hybrid DFT (HSE06) run on NiAs-type BaO (space group P63/mmc), at 16 GPa finished: cell volume per atom = 17.5 A^3/atom
DFT (r2SCAN) run on Ti3NiS6 (space group R-3) finished: cell volume per atom = 16.9 A^3/atom [measured: volume 16.95 Å³/atom (diffraction)]
BEEF-vdW run on GaAl4N2P3 (space group R3m), +0.8% biaxial strain in the (10-10) plane finished: cell volume per atom = 16.9 A^3/atom
hybrid DFT (HSE06) run on Sr5N2Se2 (space group C2/m), +1.5% biaxial strain in the (001) plane finished: cell volume per atom = 27.0 A^3/atom
DFT (r2SCAN) run on NaCuH2S2 (space group Pm) finished: cell volume per atom = 16.0 A^3/atom
DFT-PBEsol run on Sc3Co4Si4 (space group Immm) finished: cell volume per atom = 13.7 A^3/atom
DFT-PBEsol run on Na2HfCl4Br2 (space group C2/m) finished: cell volume per atom = 28.6 A^3/atom
DFT (r2SCAN) run on Ga2AsBi (space group I-42d) finished: cell volume per atom = 27.0 A^3/atom